DFT results

LAK run on dolerophanite (Cu2O(SO4)) finished: length of lattice vector a = 9.424 Å, cell parameter along the b axis = 6.381 Å, lattice parameter c = 7.678 Å, ∠(a, c) = 122.36 degrees [lab value: a = 9.355, b = 6.312, c = 7.628 Å (monoclinic dolerophanite, C2/m setting, x-ray diffraction, on the paper's own axes)]
PBE+D3 run on hexagonal close-packed Zn finished: modulus of elasticity in shear (isotropic) = 45.6 GPa, polycrystalline elastic modulus E = 116 GPa, isotropic Poisson ratio ν = 0.270, single-crystal elastic constant C11 = 190 GPa, single-crystal elastic constant C12 = 52.6 GPa, single-crystal elastic constant C13 = 63.3 GPa [lab value: shear modulus = 36 GPa (hcp, polycrystal), Young's modulus = 104.5 GPa (298 K, commercially pure), Poisson's ratio = 0.25 (polycrystal, 295 K), C11 = 165 GPa (hcp (Mg type), single crystal), C12 = 34.2 GPa (hcp), C13 = 53 GPa (single crystal, 300 K)]
r2SCAN run on IrSb3 (Im-3) finished: energy required to separate the solid into free neutral atoms = 4.07 eV/atom
PBEsol run on monoclinic Bi2O3 finished: computed energy gap = 2.17 eV [lab value: band gap = 2.8 eV (α, monoclinic)]